DFT results

formula & space group & case & method & remark & result & experiment \\
\hline
Ti4AlN3 & P63/mmc & +3% biaxial strain in the (10-10) plane, other dimensions held & HSE12s & - & calculated energy band gap 0.00 eV & unstrained Ti4AlN3 (P63/mmc): band gap = 0 eV (a metal, no gap) \\
stannic oxide (SnO$_2$) & Ama2 & - & PBEsol & - & atomic volume 22.3 Å³/atom & SnO2 (P42/mnm): volume = 11.92 Å³/atom (diffraction) \\
ordered CuI$_2$Br$_{0.5}$Cl$_{0.5}$ & Pm & - & DSH & - & calculated energy band gap 1.90 eV & - \\
Hf2NbAl & Cmcm & -3% uniaxial strain along [001] & MACE-MPA-0 (machine-learned potential) & - & atomic volume 18.9 Å³/atom & - \\
Ni$_5$Co$_2$Sn & I4/mmm & pressure: 10 GPa & HSE06 & doubtful & atomic volume 11.4 Å³/atom & - \\
Os2Sb2TeS & P-1 & -2.4% uniaxial strain along [010] & PBEsol & - & conduction-band effective mass 0.49 m_0 & - \\
1T-vanadium diselenide & - & pressure: 1.5 GPa & PBEsol+DMFT & - & maximum PM-phase persistent d-shell moment 0.626 μ_B; maximum instantaneous local moment of a d shell 1.939 μ_B; quasiparticle mass renormalization 1.607 & - \\
Mg$_6$GeO$_8$ & Fm-3m & -1.6% biaxial strain parallel to (001) & r²SCAN & - & conduction-band effective mass 0.38 m_0 & - \\
Ru$_3$PtPdNi$_7$ & Fmmm & - & PET-OMat-S (machine-learned potential) & - & formation energy 0.15 eV atom⁻¹ & - \\
dinickel silicide (Ni$_2$Si) & Pnma & -1.5% biaxial strain parallel to (100) & r2SCAN+rVV10 & doubtful & E$_{strained}$ − E$_{unstrained}$ 5.008 meV atom⁻¹ & - \\
ordered Hf$_{0.5}$Zr$_{0.5}$SeTe & Cm & - & r2SCAN+D3(BJ) & - & electronic DOS in a window of about ±0.2 eV centered on the Fermi energy 0.105 states/eV per atom & - \\
MoPd$_8$ & I4/mmm & -0.75% biaxial strain parallel to (001) & HSE06 & - & calculated energy band gap 0.00 eV & - \\